First-principles data

Compound  Space group  observed  Method  Result
HgHfF6  P-31c  -  hybrid DFT (HSE06)  net spin moment 0.0 μ_B/atom
RbKAuAs  P21/m  -  r2SCAN+rVV10  density ρ 5.45 g/cc; energy above the lowest-energy combination of other phases 2 meV atom⁻¹; cohesive energy 2.75 eV per atom
L10 CoPd  -  CoPd (alloy, Fm-3m): saturation moment per atom 1.165 μB (magnetic induction)  DFT (r2SCAN)  net spin moment 1.2 μ_B/atom
EuIr2As2  I4/mmm  -  DFT (PBE)  density ρ 11.54 g/cc; cohesive energy 5.13 eV per atom; total DOS at the Fermi energy 0.48 per eV per atom
Cs2AgF6  I4/mmm  -  hybrid DFT (HSE06)  calculated minimum direct energy gap 2.16 eV
Mn2RuBe  F-43m  -  DFT (r2SCAN)  modulus of rigidity (G) 63 GPa; modulus of elasticity in tension 166 GPa
TaV2PN  Cmcm  -  DFT (r2SCAN)  ΔH_f -1.0 eV per atom
spinel Y2CdSe4  Fd-3m  -  r2SCAN+rVV10  calculated energy band gap 1.1 eV
CsCoO2  I-42d  CsCoO2 (Cmce): ordered moment 2.628 μB (for Co, 300 K, neutron powder diffraction)  r2SCAN+rVV10  max. atomic moment 2.53 μB; magnetization 0.00 T; energy of the lowest non-ferromagnetic order relative to the ferromagnetic state -256 meV per magnetic atom
BaBeTe2  C2/c  -  DFT (r2SCAN)  volume per atom 32 Å³/atom
NbVP2S6  C2  -  r2SCAN+rVV10  ΔH_f -0.7 eV per atom
Na2MnCl6  R3  -  r2SCAN+U  max. atomic moment 3.19 μB; magnetization 0.16 T; energy of the lowest non-ferromagnetic order relative to the ferromagnetic state 1.1 meV per magnetic atom